When a (10-10) slab of KYTe2 in R-3m, No. 166 (t_film = 7.7 Å) is calculated with HSE06, the calculated direct gap Eg,dir is 1.628 eV.

When a (010) slab of MgAgInSe3 in Cm, No. 8 (t_film = 4.2 Å) is calculated with HSE12s, the calculated direct gap Eg,dir is 2.789 eV.

When a sheet of Sb3AsSe6 in P21/m (2 layers) is calculated with HSE06+D3, the calculated direct gap Eg,dir is 0.902 eV.

We ran HISS on Sn3Ge2S5Se5 in Cm, No. 8 and found that its calculated direct gap Eg,dir is 1.322 eV.

When Hf2CN4 in P-3m1, No. 164 is calculated with r²SCAN, the calculated direct gap Eg,dir is 3.081 eV.

When BiGaO3 in Pmc21, No. 26 is calculated with HSE06, the calculated direct gap Eg,dir is 3.919 eV.

When the (001) surface of Ba2PbF6 in Immm (12.8 Å film) is calculated with r2SCAN+rVV10, the calculated direct gap Eg,dir is 5.530 eV.

We ran HSE06 on the (100) surface of BeCN2 in I-4m2 (5.9 Å film) and found that its calculated direct gap Eg,dir is 5.581 eV.

We ran HSE06 on a (100) slab of Pb4SnSSe4 in I4/m, No. 87 (t_film = 19.1 Å) and found that its calculated direct gap Eg,dir is 1.211 eV.

We ran HSE06 on a (10-10) film of YbAuSb (about 8 Å thick, with Cu for the outermost Au) (remark: doubtful) and found that its calculated direct gap Eg,dir is 0.606 eV.

When NaBeP in P63/mmc is calculated with GLLB-SC, the calculated direct gap Eg,dir is 3.322 eV.

When Ag2Se in Pnma is calculated with r²SCAN (remark: doubtful: the gap is so narrow that the bands may be crossed or inverted), the calculated direct gap Eg,dir is 0.166 eV. Measurements on Ag2Se (orthorhombic, P212121) find a band gap of 0.15 eV.

We ran mBEEF on the (11-20) surface of In2Al2P3As in P3m1 (10.1 Å film) and found that its calculated direct gap Eg,dir is 2.124 eV.

We ran PBEsol on the (110) surface of M-YTaO4 in C2/c (9.5 Å film) and found that its calculated direct gap Eg,dir is 3.871 eV. As measured, bulk YTaO4 (C2/c) has an optical gap of 5.0 eV (single crystal, absorption edge from Tauc plots of polarized transmittance).

When a (110) slab of InSnI3 in C2/m, No. 12 (t_film = 4.3 Å) is calculated with HSE06, the calculated direct gap Eg,dir is 3.206 eV.

We ran HSE06 on a (010) slab of Al5P3As2 in Cm, No. 8 (t_film = 5.9 Å) and found that its calculated direct gap Eg,dir is 1.192 eV.